{"compound": "AlMgMn", "space_group": "#74", "method": "r²SCAN", "atomic volume [Å³ per atom]": 17.2}
{"compound": "MgNaSb", "space_group": "#129", "method": "r²SCAN", "formation energy from the elements [eV atom⁻¹]": -0.66}
{"compound": "Cr₄Li₂O₁₃Si₄", "space_group": "#2", "method": "derived from the RPA on the spins' coupling (on r2SCAN+U's orbitals)", "RPA stabilisation of the most favourable antiparallel state with respect to the ferromagnet [meV per magnetic atom]": 23}
{"compound": "NaI3O8", "space_group": "P-4", "method": "r²SCAN", "atomic volume [Å³ per atom]": 16.0}
{"compound": "MgBeTe2", "space_group": "I-42d", "method": "diffusion Monte Carlo on cohesion (with LDA's fixed nodes)", "E_coh (DMC) [eV atom⁻¹]": 3.20}
{"compound": "zinc tantalate", "space_group": "#44", "method": "r²SCAN", "compression modulus [GPa]": 192}
{"compound": "AlLiOY₂", "space_group": "#123", "method": "r²SCAN", "modulus of rigidity [GPa]": 60, "Young's modulus (Y) [GPa]": 144}
{"compound": "Cl₃K₇O₂", "space_group": "#139", "method": "r2SCAN+rVV10", "net magnetic moment μ [μB/atom]": 0.00}
{"compound": "V2O3", "space_group": "C2/c", "system": "start: r²SCAN+U", "method": "spin-polarised G₀W₀@r2SCAN+U (with PBEsol+U's spin-orbit coupling added)", "G0W0 band gap with spin-orbit coupling (r2SCAN+U starting point) [eV]": 1.14, "splitting between majority- and minority-spin conduction band minima (r²SCAN+U+G0W0, SOC included) [eV]": 0.00, "energy of the lowest empty d state above the CBM (G0W0 on r2SCAN+U, with SOC) [eV]": 0.00}
{"compound": "NaPrTe₂", "space_group": "#166", "observed": "NaPrTe2 (Fd-3m): volume = 33.19 Å³/atom (diffraction)", "method": "r2SCAN+rVV10", "atomic volume [Å³ per atom]": 33.3}
{"compound": "GaLaNi", "space_group": "#14", "observed": "volume = 20.64 Å³/atom (diffraction)", "method": "r²SCAN", "atomic volume [Å³ per atom]": 20.8}
{"compound": "AgCdNaS₂", "space_group": "#156", "method": "r2SCAN+rVV10", "atomic volume [Å³ per atom]": 21.2}
{"compound": "Ba₂S₃", "space_group": "#109", "method": "r2SCAN+rVV10", "compression modulus [GPa]": 40}
{"compound": "CoNbSn", "space_group": "#216", "method": "the relaxation of a second structure type (r2SCAN)", "DFT energy gap difference (ZrBeSi-type minus starting phase) [eV]": -1.17, "relative volume change on going to the ZrBeSi-type phase [%]": -5.8}
{"compound": "(001) O₈Ta₃ surface", "space_group": "#51", "method": "r²SCAN", "work function φ [eV]": 7.18}
{"compound": "Pb₃Ti₅", "space_group": "#63", "method": "r²SCAN", "atomic volume [Å³ per atom]": 20.0}